KMnF4·H2O (C2/c): calculated and measured properties

Volume
- calculated, r2SCAN+U: 11.82 Å³/atom
- lab: 11.75 Å³/atom (diffraction)
- lab: 12.18 Å³/atom (diffraction)